Relaxed structures from a DFT study of H on N's site in Si2ON2 (Cmc21)

They can include metastable forms and reference structures, such as a clean host or a free molecule. Learned potentials proposed many of the starting structures, and made any amorphous part.

A periodic cell (HN31O16Si32, charge -2), relaxed in r2SCAN with forces of up to 0.27 eV/Å left:
80
Lattice="8.8846 -5.5009 0 -8.8846 -5.5009 0 0 -5.5009 -9.712" pbc="T T T"
Si 1.585 -10.13 -9.682
O -0.037 -15.332 -9.627
Si 2.86 -12.902 -9.648
Si 2.85 -7.374 -9.631
O -4.425 -12.596 -9.49
O 4.452 -12.58 -9.478
Si -7.317 -10.149 -9.539
O -0.009 -9.838 -9.457
N -2.514 -14.463 -8.981
N -1.922 -11.713 -8.966
N 6.929 -11.714 -9
N -2.539 -8.97 -8.971
N 2.466 -14.355 -8.86
N 1.965 -11.623 -8.915
N 2.497 -8.903 -8.911
N -6.898 -11.65 -8.801
H -7.982 -10.136 -7.436
Si -1.558 -11.846 -7.29
Si -2.974 -9.118 -7.293
Si 6.026 -9.135 -7.304
Si -1.599 -6.428 -7.324
Si 1.604 -11.754 -7.239
Si 2.867 -9.033 -7.235
Si -6.171 -9.043 -7.098
O -0.103 -6.99 -7.133
Si 1.402 -6.231 -7.065
O 0.021 -12.108 -7.025
O -4.528 -9.448 -7.047
O 4.451 -9.427 -7.041
N 6.947 -10.396 -6.575
N -2.442 -13.128 -6.549
N 2.589 -12.897 -6.479
N -1.996 -10.345 -6.541
N 1.914 -10.248 -6.476
N -2.615 -7.595 -6.549
N 2.518 -7.566 -6.471
Si 1.742 -4.772 -5.218
Si -1.606 -10.184 -4.872
Si 6.081 -7.495 -4.873
Si -2.895 -7.415 -4.864
Si -1.438 -4.72 -4.929
Si 1.552 -10.129 -4.803
Si -6.017 -7.376 -4.786
Si 2.9 -7.426 -4.821
O 0.13 -4.376 -4.839
O -0.043 -9.84 -4.603
O 4.514 -7.258 -4.594
O -4.428 -7.023 -4.511
N -1.934 -11.71 -4.123
N 6.522 -8.987 -4.119
N -6.403 -8.89 -4.096
N -2.546 -8.95 -4.121
N -1.868 -6.218 -4.138
N 1.952 -11.617 -4.022
N 2.443 -8.901 -4.015
N 2.15 -6.111 -4.044
Si -1.511 -6.353 -2.456
Si -2.829 -3.618 -2.466
Si -2.91 -9.078 -2.445
Si 2.87 -9.059 -2.354
Si 1.659 -6.273 -2.434
Si 7.303 -6.335 -2.443
Si 2.817 -3.527 -2.439
Si -7.298 -6.264 -2.345
O -0.007 -12.075 -2.158
O 4.471 -9.395 -2.244
O -4.478 -9.329 -2.157
O 0.068 -6.633 -2.236
N -2.032 -10.351 -1.699
N -2.447 -7.588 -1.688
N 6.413 -7.61 -1.697
N -1.928 -4.858 -1.68
N -6.432 -7.54 -1.6
N 2.518 -7.538 -1.614
N 1.948 -4.776 -1.632
N 2.007 -10.3 -1.542
Si -2.862 -7.443 -0.017
Si -1.572 -4.69 -0.001
Si 7.29 -4.701 -0.037
Si -2.882 -1.953 -0.028
